Calculated properties

triclinic ordered MgSn0.75Ge0.25N2 [P1, #1] by PBEsol → mean high-frequency relative permittivity 5.871, isotropically averaged refractive index n(λ → ∞) 2.423
orthorhombic CaO3 [Aea2, #41], +0.5% isotropic strain within the (001) plane by HSE06 → calculated bandgap 4.67 eV
monoclinic GaAl2SbP2 [Cm, #8] by LDA (remark: doubtful: it includes the strain energy of another functional's geometry) → E_form -0.36 eV per atom
orthorhombic ordered Ba0.75Ca0.25Te [Cmmm, #65], -2% isotropic strain within the (001) plane by LDA → ΔE vs. the undeformed cell 7.096 meV/atom, average of the two in-plane principal stresses (tension taken as positive) -1.486 GPa
orthorhombic Rb2Pt3Se4 [Fmmm, #69] by r2SCAN → mean atomic volume 27.9 Å³ per atom
monoclinic ordered Mg0.5Cd0.25Zn0.25O [Cm, #8], +1% isotropic strain within the (001) plane by PBEsol → ΔE vs. the undeformed cell 1.176 meV/atom, average of the two in-plane principal stresses (tension taken as positive) 1.461 GPa
Rh3Pd3Zn3In2Ga [Cmm2] by r2SCAN → mass density 10.52 g/cm³, mean nearest-neighbour distance 2.620 angstrom, a-axis lattice constant 4.432 angstrom, lattice parameter b 13.30 angstrom, unit cell dimension c 6.018 angstrom, average distance between Ga and its 14 nearest neighbours 2.856 angstrom
rhombohedral ordered Ga0.5Al0.5N [R3m, #160] by GW (G0W0@r2SCAN) → calculated bandgap 4.35 eV
tetragonal Ti3Mo5 [P4mm, #99] by HSE06 → calculated bandgap 0.00 eV
trigonal Mn2AlSi2 [P-3m1, #164] by rMS-RPBEl (remark: not the ground state) → magnetic moment per atom 0.87 μB/atom
tetragonal ordered YSc0.5In0.5N2 [P4/mmm, #123], (001) in-plane biaxial strain of -1.5%, no out-of-plane cell relaxation by r2SCAN → minimum optical phonon frequency ω_min at the Γ point (imaginary modes negative) -157.0 1/cm
CaY3Au4Li4 [Cm] by PBEsol → near-Fermi-level density of states (DOS, window half-width ≈ 0.4 eV) 0.667 states/eV per atom, Γ-point frequency of the computational cell's topmost phonon branch 414.1 1/cm, mixing energy relative to CaAuLi and YAuLi in the Imm2 structure -1.468 meV/atom
orthorhombic ordered In0.8Ga0.2P0.2As0.8 [Imm2, #44], [010] axis strained uniaxially by -1.6% by BEEF-vdW → calculated bandgap 0.00 eV
cubic SnPb3Te4 [Pm-3m, #221] by WC → mixing energy relative to PbTe and SnTe in the Fm-3m structure 4.181 meV/atom
SnCl2 [C2/m], +2.4% biaxial strain in the (100) plane, other dimensions held by r2SCAN+rVV10 → mean nearest-neighbour distance 2.738 angstrom, smallest first-neighbour distance of chlorine 2.617 angstrom, longest Cl–X distance (X = first-shell neighbor) 2.947 angstrom
rhombohedral CsLi2P [R-3m, #166] by PBEsol+D3(BJ) → directionally averaged hole effective mass (harmonic mean) 0.426 m0, modulus of rigidity (Hill average) 18.69 GPa, Young's modulus (Voigt–Reuss–Hill average) 45.02 GPa, single-crystal elastic constant C11 79.01 GPa, single-crystal elastic constant C12 11.07 GPa
rhombohedral PdNiO2 [R-3m, #166] by MACE-MPA-0 (machine-learned potential) (remark: without LO-TO splitting) → highest phonon wavenumber at q = 0 (without LO–TO splitting) 519 1/cm
wurtzite Si0.5Ge0.5 [P6_3mc, #186], under 1.5 GPa pressure by r2SCAN → volume change -1.695 %
trigonal ordered Cd0.25Zn0.75Se [P3m1, #156], at the lattice parameters of CdZn3S4 by TASK → calculated bandgap 2.76 eV; vs expt.: Cd0.25Zn0.75Se (alloy, F-43m): band gap 2.46 eV (film, 15 K, photoluminescence)
tetragonal ordered Ta0.5Nb0.5Al3 [P4/mmm, #123], at the lattice parameters of TaNbW6 by HSE06 → minimum optical phonon frequency ω_min at the Γ point (imaginary modes negative) -179.7 1/cm
hexagonal BaAgP [P6_3/mmc, #194] by revTPSS → mean atomic volume 25.6 Å³ per atom; vs expt.: volume 25.76 Å³/atom (diffraction)
NaSrAlH6 [F-43m] by r2SCAN+D4 (remark: without LO-TO splitting) → highest phonon wavenumber at q = 0 (without LO–TO splitting) 1591 1/cm
monoclinic KBaBO3 [C2/m, #12] by PBEsol → static relative permittivity 14.0
tetragonal Ti3Nb3C4N2 [P4mm, #99] by PET-OMAD-S (machine-learned potential) → E_form -1.08 eV per atom